We ran LDA on wurtzite aluminum nitride (at the lattice parameters of GaN) and found that its shear modulus (Hill average) is 120.5 GPa, its Young's modulus (Hill average) is 286.9 GPa, its elastic constant C11 is 336.9 GPa, its elastic constant C12 is 88.21 GPa and its elastic constant C13 is 53.82 GPa. Measurements on unstrained AlN (P63mc) find a shear modulus of 126 GPa (ceramic, hot-pressed), a Young's modulus of 320 GPa (295 K, ultrasonic pulse-echo overlap), a C12 of 149 GPa and a C13 of 98.9 GPa (single crystal, ultrasonic pulse-echo). Measurements on unstrained AlN (wurtzite, P63mc) find a C11 of 410 GPa (300 K). We ran PBE on C15b Ni$_5$Hf ([110]–[001] shear strain: +3%) (remark: doubtful: the k-mesh, or the interpolation on it, may be too coarse) and found that its density of states within about 0.2 eV of the Fermi level is 1.090 states/eV per atom. We ran PBEsol on NiPbC in F-43m and found that its lowest optical phonon at the zone centre (negative if imaginary) is -164.7 cm⁻¹. When MnHgSTe in P4/mmm, no. 123 (under 1.5 GPa pressure) is calculated with PBE (remark: doubtful: the average over energy may be far from the value at the Fermi level itself, and can even change the other way), the density of states within about 0.2 eV of the Fermi level is 0.292 states/eV per atom.